Calculated properties

Within DFT-LDA, Ga2TeSe (P-6m2) (at 4 GPa) is found to have a cell volume per atom of 24.1 Å^3/atom.
Within SCAN, LuPtNiSi2 (I4mm) is found to have an electronic DOS in a window of about ±0.2 eV centered on the Fermi energy of 0.393 states/eV per atom.
Within CHGNet 0.3.0 (machine-learned potential), rock salt TiC is found to have a cell volume per atom of 10.2 Å^3/atom. In experiments on TiC (Fm-3m), the volume is 10.13 Å³/atom (diffraction).
Within DFT-LDA, GaAlCO (P3m1) (at 20 GPa) is found to have a calculated band-gap energy of 0.00 eV.
Within PET-MAD-S 1.6 (machine-learned potential), SnSi3 (Fmm2) (+1.8% shear strain between [100] and [001]) is found to have an energy difference ΔE with respect to the unstrained lattice of 0.950 meV atom⁻¹ and a shear stress σ_s of 0.652 GPa.
MgTiO3 (R3m) was studied in PET-OMat-S (machine-learned potential) (remark: without LO-TO splitting), where its maximum zone-center phonon frequency (no LO-TO splitting) equals 705 1/cm. As measured, MgTiO3 (R-3) has a highest zone-centre phonon of 714 cm⁻¹ (powder, 293 K, Raman spectroscopy).
Within GGA-PBE, Ru2CoNi (P3m1) is found to have an orientationally averaged ρλ figure of merit of 6.194 10⁻¹⁶ Ω m², a basal-plane ρλ of 6.245 10⁻¹⁶ Ω m² and a (ρλ)_c of 6.093 10⁻¹⁶ Ω m².
PbFe2SnO6 (R3) was studied in GGA-PBE, where its electron band mass equals 1.04 m_e.